Calculated properties

DFT-PBEsol gives rhombohedral Cl6 Cr1 K3 Na1 (space group R$\bar{3}$m, No. 166) (under an applied pressure of 8 GPa) a net spin moment of 0.36 μB per atom.
DFT-PBEsol gives hexagonal Bi1 Pd1 (space group P6$_{3}$/mmc, No. 194) a density of states N(E) averaged over approximately E$_{F}$ ± 0.2 eV of 0.476 states/eV per atom, a Fermi-surface average of v$_{F}$ of 8.364 10⁵ m/s, a ħω_p (directional average) of 6.966 eV, a ħω_p,ab of 7.175 eV, a ħω_p,c of 6.527 eV and a ρ$_{0λ}$ averaged over transport directions of 9.904 10⁻¹⁶ Ω m².
DFT-PBEsol predicts that AgCu4NiSn2 (space group Amm2) (+0.5% biaxial strain in the (100) plane) has a theoretical bandgap of 0.00 eV.
PBE+D3 predicts that AlB5N4P2 (space group P3m1) has a density of states N(E) averaged over approximately E$_{F}$ ± 0.4 eV of 0.118 states/eV per atom.
DFT-PBEsol gives trigonal potassium aluminum molybdate (space group P$\bar{3}$m1, No. 164) a lattice parameter a of 5.559 Å, a c lattice constant of 7.043 Å, a calculated density of 3.400 g/cm³, an average distance from each atom to its closest neighbor of 1.859 Å, a smallest first-neighbour distance of molybdenum of 1.727 Å and a d$_{max}$ from Mo to its first coordination shell of 1.779 Å. In experiments on KAlMo2O8 (P-3m1), a = 5.545, c = 7.07 Å and the density is 3.4 g/cm³ (X-ray density).
CHGNet 0.3.0 (machine-learned potential) predicts that PbSrFeBiO6 (space group F-43m) (at 9 GPa) (remark: not the ground state) has a volume per atom of 13.2 A^3/atom.
PW91 predicts that cubic Mn1 Ni1 O2 (space group Fd$\bar{3}$m, No. 227) (remark: not the ground state) has a net spin moment of 1.57 μB per atom.
Tersoff (force field) predicts that orthorhombic Ge3 Si5 (space group Pmm2, No. 25) has a lowest ω$_{opt}$(Γ) (< 0 if imaginary) of 118.5 cm-1.